{"formula": "monoclinic H2YGaO4", "sg": "Pm", "xc": "GW (G₀W₀@PBE)", "computed band gap [eV]": 4.96}
{"formula": "Sn2Si3", "sg": "Cm", "case": "+2% biaxial strain in the (001) plane", "xc": "LDA", "remark": "doubtful: the gap is so narrow that the bands may be crossed or inverted", "computed band gap [eV]": 0.10}
{"formula": "orthorhombic HfGeSi2O8", "sg": "Cmm2", "xc": "HSE06@PBE", "computed band gap [eV]": 4.60}
{"formula": "W2CoPt", "sg": "Pmm2", "case": "at 2 GPa", "xc": "LDA", "computed band gap [eV]": 0.00}
{"formula": "orthorhombic CaLaAuSi3", "sg": "Amm2", "xc": "PW91", "computed band gap [eV]": 0.00}
{"formula": "tetragonal ordered PtIn1.5Ga0.5", "sg": "P-4m2", "case": "+2% uniaxial strain along [100], other dimensions held", "xc": "PBE", "computed band gap [eV]": 0.00}
{"formula": "monoclinic TaMoO4", "sg": "Pm", "xc": "LDA", "computed band gap [eV]": 0.00}
{"formula": "rhombohedral Rb2CdSe2O6", "sg": "R-3m", "xc": "LDA", "computed band gap [eV]": 3.70, "measured": "band gap 4.75 eV (powder, UV-vis diffuse reflectance)"}